{"compound": "α-aluminum fluoride", "space_group": "R-3c, #167", "system": "at 2.5 GPa", "method": "PBEsol", "remark": "without LO-TO splitting", "highest Γ-point phonon frequency [cm^-1]": 687}
{"compound": "zinc-blende ZnS", "space_group": "F-43m", "system": "-1% biaxial strain in the (001) plane", "method": "PBEsol", "remark": "without LO-TO splitting", "highest Γ-point phonon frequency [cm^-1]": 286, "experimental value": "unstrained ZnS (F-43m): highest zone-centre phonon 278 cm⁻¹ (at 16 K, by Raman scattering)"}
{"compound": "PbFCl-type lanthanum fluorosulfide", "method": "PBEsol", "remark": "without LO-TO splitting", "highest Γ-point phonon frequency [cm^-1]": 334}
{"compound": "LiAsF6 (lithium hexafluoroarsenate)", "space_group": "R-3, #148", "method": "PBEsol", "remark": "without LO-TO splitting", "highest Γ-point phonon frequency [cm^-1]": 665, "experimental value": "highest zone-centre phonon 712 cm⁻¹ (powder, infrared absorption)"}
{"compound": "Ta2Mo3", "space_group": "R-3m", "method": "EAM (force field)", "remark": "without LO-TO splitting", "highest Γ-point phonon frequency [cm^-1]": 237}
{"compound": "In2NP", "space_group": "P-4m2, #115", "method": "PET-OMAD-S (machine-learned potential)", "remark": "without LO-TO splitting", "highest Γ-point phonon frequency [cm^-1]": 444}
{"compound": "cubic lithium sulfide", "system": "at 10 GPa", "method": "PBEsol", "remark": "without LO-TO splitting", "highest Γ-point phonon frequency [cm^-1]": 475, "experimental value": "Li2S (Fm-3m) at ambient pressure: highest zone-centre phonon 373 cm⁻¹ (powder, Raman spectroscopy)"}
{"compound": "CuPt", "space_group": "P-6m2, #187", "method": "PBEsol", "remark": "without LO-TO splitting", "highest Γ-point phonon frequency [cm^-1]": 237}
{"compound": "BaGaSnH", "space_group": "P3m1, #156", "system": "on the lattice of SrGaSnH", "method": "PBEsol", "remark": "without LO-TO splitting", "highest Γ-point phonon frequency [cm^-1]": 1197}
{"compound": "SrRh2Ge2", "space_group": "I4/mmm, #139", "method": "PBEsol", "remark": "without LO-TO splitting", "highest Γ-point phonon frequency [cm^-1]": 264}
{"compound": "hcp titanium", "system": "at 10 GPa", "method": "PBE", "remark": "without LO-TO splitting", "highest Γ-point phonon frequency [cm^-1]": 232}
{"compound": "SrAg2Si2", "space_group": "I4/mmm, #139", "method": "PET-OMAD-S (machine-learned potential)", "remark": "without LO-TO splitting", "highest Γ-point phonon frequency [cm^-1]": 411}
{"compound": "MgZnSe2", "space_group": "R-3m", "system": "+1.12% shear strain between [11-20] and [0001]", "method": "PBEsol", "remark": "without LO-TO splitting", "highest Γ-point phonon frequency [cm^-1]": 270}
{"compound": "TiWC", "space_group": "R3m, #160", "method": "PBEsol", "remark": "without LO-TO splitting", "highest Γ-point phonon frequency [cm^-1]": 703}
{"compound": "TiMoN", "space_group": "R3m", "method": "PBEsol", "remark": "without LO-TO splitting", "highest Γ-point phonon frequency [cm^-1]": 601}
{"compound": "α-cristobalite silica", "method": "PET-OMAD-S (machine-learned potential)", "remark": "without LO-TO splitting", "highest Γ-point phonon frequency [cm^-1]": 1165, "experimental value": "highest zone-centre phonon 1196 cm⁻¹ (powder, infrared spectroscopy)"}
{"compound": "B2 AuZn", "space_group": "Pm-3m", "method": "r2SCAN", "remark": "without LO-TO splitting", "highest Γ-point phonon frequency [cm^-1]": 136}
{"compound": "rock-salt TiC", "space_group": "Fm-3m", "system": "+1.6% biaxial strain in the (110) plane", "method": "GFN1-xTB (tight binding)", "remark": "without LO-TO splitting", "highest Γ-point phonon frequency [cm^-1]": 378}
{"compound": "3C-SiC", "space_group": "F-43m", "method": "PBEsol", "remark": "without LO-TO splitting", "highest Γ-point phonon frequency [cm^-1]": 788, "experimental value": "highest zone-centre phonon 797.5 cm⁻¹ (3C (zinc blende), 292 K, FTIR reflectance)"}
{"compound": "rocksalt magnesium selenide", "method": "PBEsol", "remark": "without LO-TO splitting", "highest Γ-point phonon frequency [cm^-1]": 191}
{"compound": "zincblende beryllium telluride", "system": "at 2 GPa", "method": "PBEsol", "remark": "without LO-TO splitting", "highest Γ-point phonon frequency [cm^-1]": 492, "experimental value": "BeTe (F-43m): highest zone-centre phonon 461 cm⁻¹ (film, Raman scattering)"}
{"compound": "WSTe", "space_group": "F-43m", "method": "PET-OMAD-S (machine-learned potential)", "remark": "without LO-TO splitting", "highest Γ-point phonon frequency [cm^-1]": 414}
{"compound": "Mg2Si", "space_group": "Fm-3m", "method": "PBEsol", "remark": "without LO-TO splitting", "highest Γ-point phonon frequency [cm^-1]": 282, "experimental value": "highest zone-centre phonon 266.9 cm⁻¹ (300 K, infrared-active TO mode)"}
{"compound": "BaCu2Se2", "space_group": "I4/mmm, #139", "system": "-1% biaxial strain in the (001) plane", "method": "PBEsol", "remark": "without LO-TO splitting", "highest Γ-point phonon frequency [cm^-1]": 186}